Compound; Space group; System; experiment; Theory; Remark; Work function [eV]
TiZrPTe2; R3m, rhombohedral; 2D slab, 1 layer thick; -; PBE+D3(BJ); -; 4.95
platinum nickel silicide (PtNiSi2); P4mm, tetragonal; (110) facet, 4.6 Å thick film; -; DFT (PBE); -; 4.85
hexagonal Laves phase HfAl2(10-10) surface; -; 4.5 Å thick film; -; DFT (PBEsol); -; 3.94
gallium antimonide (GaSb); I-4m2, tetragonal; (100) facet, 10.9 Å thick film; GaSb (F-43m): work function = 4 eV (single crystal, (100) face, p-type); DFT-LDA; -; 4.61
O3-LiCoO2(11-20) surface; -; 8.5 Å thick film; LiCoO2 (R-3m): work function = 4.36 eV (p-type); DFT (PBE); -; 4.41
thorium germanide (ThGe2); Cmmm, orthorhombic; (100) facet, 4.0 Å thick film; -; r²SCAN+D3(BJ)-ATM; -; 4.86
Cr(111) surface; Im-3m, cubic; 4.1 Å thick film; Cr (Im-3m): work function = 4.5 eV (approximate); DFT (r2SCAN); -; 3.96
Hf2S3Se; -; neutral S vacancy (site 1 of 3) in a sheet, 36-atom cell; -; DFT (PBEsol); doubtful; 4.87
CaZrAl2Pb2 intermetallic; I4mm, tetragonal; (100) facet, 6.4 Å thick film; -; DFT-LDA; -; 3.93
Co2GeSi; P21; (100) surface, 18.1 Å film; -; SCAN; -; 4.62
hafnium palladium silicide (HfPdSi); -; (001) slab, about 11 Å thick, with lead in place of the outermost silicon; -; hybrid DFT (HSE06); doubtful: this k-mesh is coarse for a metal; 4.06
CdCl2-type NiI2; -; 2D slab, 4L; -; DFT-LDA; not the ground state; 5.27
Ge2SSe; -; neutral Ge vacancy (next to 2 S and 1 Se) in a sheet, calculated in a cell of 32 atoms; -; revPBE; -; 4.61
LaNi2Ge2; I4/mmm; (100) surface, 4.2 Å film; -; AM05; -; 3.65
C40 TaSi2(0001) surface; P6222, hexagonal; 6.6 Å thick film; TaSi2 (P6422): work function = 4.75 eV; DFT-LDA; -; 4.32
orthorhombic PdGe(010) surface; -; 3.6 Å thick film; -; optB88-vdW; -; 4.90